Computed values

TaZrInGa (space group P4mm, #99) was studied in HSE06 hybrid DFT, where its elastic constant C$_{33}$ equals 207.0 GPa, its elastic constant C$_{44}$ equals 88.76 GPa, its Γ-point frequency of the computational cell's topmost phonon branch equals 233.5 1/cm, its ν$_{VRH}$ equals 0.305, its isotropic aggregate V$_{P}$ equals 4.538 km s⁻¹ and its speed of sound (shear waves, polycrystal) equals 2.405 km s⁻¹.
Within BLYP+U, wurtzite ZnS (space group P63mc) is found to have an elastic constant C$_{33}$ of 121.6 GPa, an elastic constant C$_{44}$ of 27.14 GPa, a ν$_{VRH}$ of 0.275, an isotropic aggregate V$_{P}$ of 5.208 km s⁻¹, a speed of sound (shear waves, polycrystal) of 2.903 km s⁻¹ and an elastic Debye temperature θ$_{D}$ of 346.3 K. When it is measured, the C33 is 140 GPa (single crystal, ultrasonic), the C44 is 29 GPa (single crystal, ultrasonic) and the Poisson's ratio is 0.31 (single crystal). When ZnS (F-43m) is measured, the longitudinal speed of sound is 5.398 km/s (295 K, Voigt-Reuss-Hill average of measured elastic constants). When ZnS (phase not stated) is measured, the Debye temperature is 339 K. When ZnS (sphalerite, F-43m) is measured, the transverse speed of sound is 2.56 km/s (mean value for mineral).
Within DFT (PBEsol), Ru$_{2}$BC (space group P$\bar{6}$m2, #187) (1 + 1 superlattice) is found to have an elastic constant C$_{33}$ of 846.7 GPa, an elastic constant C$_{44}$ of 140.7 GPa, a ν$_{VRH}$ of 0.309, an isotropic aggregate V$_{P}$ of 7.668 km s⁻¹, a speed of sound (shear waves, polycrystal) of 4.034 km s⁻¹ and an elastic Debye temperature θ$_{D}$ of 628.4 K.
Sr2H2O2ClBr (space group P3m1) was studied in DFT (PBEsol), where its elastic constant C$_{33}$ equals 62.32 GPa, its elastic constant C$_{44}$ equals 10.92 GPa, its median photon energy of the optical transitions equals 9.136 eV, its ν$_{VRH}$ equals 0.324, its isotropic aggregate V$_{P}$ equals 4.066 km s⁻¹ and its speed of sound (shear waves, polycrystal) equals 2.076 km s⁻¹.
AlB2-type tantalum diboride was studied in BEEF-vdW, where its elastic constant C$_{33}$ equals 455.5 GPa, its elastic constant C$_{44}$ equals 215.4 GPa, its ν$_{VRH}$ equals 0.229, its isotropic aggregate V$_{P}$ equals 6.886 km s⁻¹, its speed of sound (shear waves, polycrystal) equals 4.080 km s⁻¹ and its elastic Debye temperature θ$_{D}$ equals 641.5 K. In the lab, it shows a Debye temperature of 545 K.
wurtzite magnesium sulfide was studied in DFT (PBEsol), where its elastic constant C$_{33}$ equals 77.52 GPa, its elastic constant C$_{44}$ equals 17.66 GPa, its ν$_{VRH}$ equals 0.362, its isotropic aggregate V$_{P}$ equals 6.276 km s⁻¹, its speed of sound (shear waves, polycrystal) equals 2.922 km s⁻¹ and its elastic Debye temperature θ$_{D}$ equals 346.9 K.
Within DFT (PBEsol), ZrRu2Ge2 (space group I4/mmm) is found to have an elastic constant C$_{33}$ of 279.3 GPa, an elastic constant C$_{44}$ of 48.32 GPa, a Γ-point frequency of the computational cell's topmost phonon branch of 314.6 1/cm, a ν$_{VRH}$ of 0.358, an isotropic aggregate V$_{P}$ of 5.399 km s⁻¹ and a speed of sound (shear waves, polycrystal) of 2.535 km s⁻¹.
Within DFT (PBEsol), Nb$_{2}$Co$_{3}$Ru (space group R$\bar{3}$m, #166) is found to have an elastic constant C$_{33}$ of 429.0 GPa, an elastic constant C$_{44}$ of 110.6 GPa, a Γ-point frequency of the computational cell's topmost phonon branch of 357.4 1/cm, a ν$_{VRH}$ of 0.307, an isotropic aggregate V$_{P}$ of 6.525 km s⁻¹ and a speed of sound (shear waves, polycrystal) of 3.442 km s⁻¹.
Pt$_{2}$Al (space group I4/mmm, #139) was studied in DFT (PBEsol), where its elastic constant C$_{33}$ equals 279.9 GPa, its elastic constant C$_{44}$ equals 78.89 GPa, its ν$_{VRH}$ equals 0.360, its isotropic aggregate V$_{P}$ equals 4.480 km s⁻¹, its speed of sound (shear waves, polycrystal) equals 2.096 km s⁻¹ and its elastic Debye temperature θ$_{D}$ equals 288.7 K.
Within HSE06 hybrid DFT, BaSr$_{2}$Mg (space group P4mm, #99) is found to have an elastic constant C$_{33}$ of 19.06 GPa, an elastic constant C$_{44}$ of 11.39 GPa, a Γ-point frequency of the computational cell's topmost phonon branch of 158.5 1/cm, a ν$_{VRH}$ of 0.222, an isotropic aggregate V$_{P}$ of 3.000 km s⁻¹ and a speed of sound (shear waves, polycrystal) of 1.794 km s⁻¹.
ZrTiSi (space group P4/nmm, #129) (1 + 1 superlattice) was studied in DFT (PBEsol), where its elastic constant C$_{33}$ equals 297.1 GPa, its elastic constant C$_{44}$ equals 58.10 GPa, its Γ-point frequency of the computational cell's topmost phonon branch equals 366.2 1/cm and its ν$_{VRH}$ equals 0.326.
Within DFT (PBEsol), CaSn$_{2}$S$_{3}$ (space group P$\bar{3}$m1, #164) is found to have an elastic constant C$_{33}$ of 94.12 GPa, an elastic constant C$_{44}$ of 49.74 GPa, a Γ-point frequency of the computational cell's topmost phonon branch of 254.7 1/cm, a ν$_{VRH}$ of 0.269, an isotropic aggregate V$_{P}$ of 4.930 km s⁻¹ and a speed of sound (shear waves, polycrystal) of 2.773 km s⁻¹.